Computed values

compound	symmetry	theory	remark	result	experiment
ZrTe₆Cl₆	Pbcm, orthorhombic	HSE06	-	calculated lowest direct bandgap 1.87 eV; calculated SOC-corrected band gap 1.72 eV; calculated minimum direct band gap with spin-orbit coupling 1.76 eV	-
LiTl3Zr3S8	R-3m	HSE06	-	calculated lowest direct bandgap 1.40 eV; calculated SOC-corrected band gap 1.37 eV; calculated minimum direct band gap with spin-orbit coupling 1.37 eV	-
PbCdMnF6	P-31c	HSE06	-	calculated lowest direct bandgap 4.25 eV; calculated SOC-corrected band gap 3.75 eV	-
ordered CdTe₀.₂₅Se₀.₇₅	R3m, rhombohedral	HSE06	-	calculated lowest direct bandgap 0.91 eV; calculated SOC-corrected band gap 0.62 eV; calculated minimum direct band gap with spin-orbit coupling 0.62 eV	-
LaY₂NpO₈	P2/m, monoclinic	HSE06	-	calculated lowest direct bandgap 1.62 eV; calculated SOC-corrected band gap 1.19 eV; calculated minimum direct band gap with spin-orbit coupling 1.44 eV	-
BaMnFeF₇	Cc, monoclinic	HSE06	-	calculated lowest direct bandgap 3.07 eV	-
NaNdS₂	R3̄m, rhombohedral	HSE06	4f levels left out	calculated lowest direct bandgap 3.72 eV	-
Ni₃VO₄(AsO₄)	C2/m, monoclinic	r2SCAN+U	-	calculated lowest direct bandgap 2.91 eV	-
pentabismuth heptaoxide nitrate (Bi₅O₇(NO₃))	P2₁/c, monoclinic	HSE06	-	calculated lowest direct bandgap 3.98 eV; calculated SOC-corrected band gap 3.76 eV; calculated minimum direct band gap with spin-orbit coupling 3.83 eV	-
RbCrCl₃	C2/c, monoclinic	HSE06	-	calculated lowest direct bandgap 3.31 eV	-
InGaThCl₆	P3̄1c, trigonal	HSE06	-	calculated lowest direct bandgap 4.42 eV; calculated SOC-corrected band gap 4.20 eV; calculated minimum direct band gap with spin-orbit coupling 4.35 eV	-
Hg₂Zn₂O₂(SeO₄)₂·H₂O	Pbcm, orthorhombic	r²SCAN	-	calculated lowest direct bandgap 2.18 eV; calculated SOC-corrected band gap 2.17 eV	-
LaCuMgTe3	P21/m	HSE06	-	calculated lowest direct bandgap 1.13 eV; calculated SOC-corrected band gap 0.83 eV; calculated minimum direct band gap with spin-orbit coupling 1.08 eV	-
ZnInAsSe	R3m, rhombohedral	HSE06	-	calculated lowest direct bandgap 1.03 eV; calculated SOC-corrected band gap 0.89 eV; calculated minimum direct band gap with spin-orbit coupling 0.89 eV	-
Pr₂NiZrO₆	P2₁/c, monoclinic	r2SCAN+U	4f levels left out	calculated lowest direct bandgap 4.20 eV	-
C11H9N3O2	P21	r2SCAN+rVV10	-	calculated lowest direct bandgap 1.82 eV	-
CsLiTcBr₆	P312, trigonal	r2SCAN+rVV10	-	calculated lowest direct bandgap 1.95 eV	-
K₂SrNpTe₄	P2/m, monoclinic	HSE06	-	calculated lowest direct bandgap 1.41 eV	-
Fe₄S₅	P4/n, tetragonal	r2SCAN+rVV10	-	calculated lowest direct bandgap 0.93 eV	-
CoSn₂F₁₁	Ibam, orthorhombic	HSE06	-	calculated lowest direct bandgap 3.23 eV; calculated SOC-corrected band gap 3.22 eV	-
gamma-tantalum oxynitride	-	GW (G0W0 from r2SCAN)	-	calculated lowest direct bandgap 3.75 eV; spectral weight of the quasiparticle peak at the VBM 0.77; quasi-particle pole strength at the conduction band bottom 0.79; calculated SOC-corrected band gap 3.50 eV; calculated minimum direct band gap with spin-orbit coupling 3.70 eV	smallest direct gap 2.59 eV (powder, optical), band gap 2.03 eV (powder, optical)
Fr₂YAgI₆	Fm3̄m, cubic	r2SCAN+rVV10	-	calculated lowest direct bandgap 3.30 eV; calculated SOC-corrected band gap 2.88 eV; calculated minimum direct band gap with spin-orbit coupling 3.08 eV	-
CsMn₄O₈	C2/m, monoclinic	HSE06	-	calculated lowest direct bandgap 2.47 eV	-
ordered Sr₀.₅Ca₀.₅Te	R3̄m, rhombohedral	HSE06	-	calculated lowest direct bandgap 3.36 eV; calculated SOC-corrected band gap 2.04 eV; calculated minimum direct band gap with spin-orbit coupling 3.12 eV	-